Computed values

Within SevenNet-0 (machine-learned potential), Si5Ge3 (space group No. 215) (-2.25% uniaxial strain along [110]) (remark: without LO-TO splitting) is found to have a maximum zone-center phonon frequency (no LO-TO splitting) of 374 1/cm. Experimentally, SrTiO3 (cubic perovskite, Pm-3m) at ambient pressure has a highest zone-centre phonon of 546 cm⁻¹ (earlier experimental reports). tausonite (strontium titanium oxide) (at 16 GPa) was studied in DFT-PBE (remark: without LO-TO splitting), where its maximum zone-center phonon frequency (no LO-TO splitting) equals 599 1/cm. In6AgAu (space group No. 166) was studied in PET-OMAD-S (machine-learned potential) (remark: without LO-TO splitting), where its maximum zone-center phonon frequency (no LO-TO splitting) equals 115 1/cm. Within rev-vdW-DF2, CdCl2-type cobalt dichloride (-2.25% biaxial strain in the (0001) plane) (remark: without LO-TO splitting) is found to have a maximum zone-center phonon frequency (no LO-TO splitting) of 260 1/cm. Ni2Nb8SiSb (space group No. 89) was studied in PET-OMat-S (machine-learned potential) (remark: without LO-TO splitting), where its maximum zone-center phonon frequency (no LO-TO splitting) equals 417 1/cm. Within PET-OMAD-S (machine-learned potential), Ta2WMoAl12 (space group Pmmm) (remark: without LO-TO splitting) is found to have a maximum zone-center phonon frequency (no LO-TO splitting) of 369 1/cm. As measured, LiCoO2 (R-3m) has a highest zone-centre phonon of 595 cm⁻¹ (rhombohedral layered, Raman spectroscopy). layered lithium cobaltate was studied in optB88-vdW (remark: without LO-TO splitting), where its maximum zone-center phonon frequency (no LO-TO splitting) equals 575 1/cm. Within PET-OMat-S (machine-learned potential), Nb2Ti2ZrN5 (space group No. 44) (remark: without LO-TO splitting) is found to have a maximum zone-center phonon frequency (no LO-TO splitting) of 556 1/cm.